First-principles data

| Formula | Symmetry | System | Method | Volume per atom [Å^3/atom] | experimental value |
|---|---|---|---|---|---|
| Pd2Cu2InSn | I4mm | - | PET-OMAD-S (machine-learned potential) | 16.3 | - |
| CdPbSeTe | No. 156 | 1.5 GPa | rVV10 | 33.2 | - |
| NbSTe | P3m1 | - | LDA | 22.1 | - |
| Ta2Mo | No. 129 | - | HSE06 | 17.1 | - |
| HfScTi2P2 | No. 99 | - | r2SCAN | 16.2 | - |
| MgGeSe2 | P63mc | - | r2SCAN+rVV10 | 25.7 | - |
| MgHgSe2 | R-3m | - | LDA | 25.6 | - |
| Cs2RbGaF6 | No. 148 | - | PBEsol | 19.0 | - |
| Cs2K2Mg4SbP3 | No. 107 | - | LDA | 27.4 | - |
| 10H-zinc(II) sulfide | No. 186 | +1.5% biaxial strain parallel to (11-20) | MACE-MPA-0 (machine-learned potential) | 20.6 | unstrained ZnS (10-layer polytype, P63mc): volume = 19.76 Å³/atom (diffraction) |
| W2TiCr3 | No. 38 | - | r2SCAN | 13.6 | - |
| CaGaAlSe2S2 | No. 4 | -1.6% biaxial strain parallel to (010) | r2SCAN+D3(BJ)-ATM | 23.6 | - |
| TiIrNiGe | No. 119 | - | PBEsol | 13.3 | - |
| CaB2O4 (calcium metaborate) | No. 66 | - | PBEsol | 9.5 | CaB2O4 (Pccn): volume = 10.35 Å³/atom (diffraction) |
| AgPdAl2 | No. 225 | - | EAM (force field) | 17.0 | - |
| Hf2TiV6Mn3 | Immm | - | r2SCAN+rVV10 | 13.9 | - |
| Y2Sb | No. 129 | - | r2SCAN | 28.3 | - |
| Ge3SnO8 | C2/m | - | PET-OMAD-S (machine-learned potential) | 10.1 | - |
| SrPbWO6 | No. 149 | - | PET-MAD-S 1.6 (machine-learned potential) | 15.1 | - |
| RhMn | No. 221 | - | AM05 | 13.2 | volume = 14.20 Å³/atom (diffraction) |
| Sn4Ge7Si | No. 156 | -2% biaxial strain parallel to (0001) | MACE-MPA-0 (machine-learned potential) | 26.2 | - |
| K2Ba2BiSb | No. 115 | - | r2SCAN | 47.8 | - |
| Mg3PtPd2 | No. 123 | - | optB86b-vdW | 15.7 | - |
| LiCuGa2S4 | No. 82 | - | rev-vdW-DF2 | 19.5 | - |